DFT-HSE06 gives a (110)-oriented surface of Ge (18.3 Å film, hydrogen-capped) a calculated Eg^dir of 1.053 eV. PBEsol+D3(BJ) predicts that a sheet of Sn2SiGeSe6S2 has a formation energy per atom of -0.25 eV per atom. HSE03 predicts that the (11-20) surface of In2GaP2As [P3m1] (8.2 Å film) has an ionisation energy of 5.43 eV. DFT-PBEsol gives a (110)-oriented surface of ZnSe (11.9 Å film) a conduction band minimum below the vacuum level of 3.96 eV. Experiment gives it an electron affinity of 4.12 eV ((110) face, photoemission ionisation energy minus band gap). rev-vdW-DF2 predicts that the (11-20) surface of hcp Ag [P63/mmc] (5.9 Å film) has a work function φ of 4.52 eV. As measured, Ag (phase not stated) has a work function of 4.26 eV (relatively uncertain value, photoemission). DFT-r2SCAN gives a neutral Cd vacancy in CdHgSSe [P3m1, #156] (36-atom cell) (remark: doubtful: the moment doesn't fit the electron count, so bands are partly filled on this k-mesh) a total spin magnetic moment of the cell of 0.743 μ_B and a largest local spin magnetic moment μ_spin of 0.112 μ_B. DFT-r2SCAN predicts that Pd5Pt7Zn2Al2 [I-42m, #121] has a D(E) averaged from about 0.4 eV below to about 0.4 eV above EF of 0.715 states/eV per atom. DFT-PBE predicts that a (110)-oriented surface of CoRh [P4/mmm, #123] (3.8 Å film) (remark: doubtful) has a net magnetization of 0.96 μB/atom.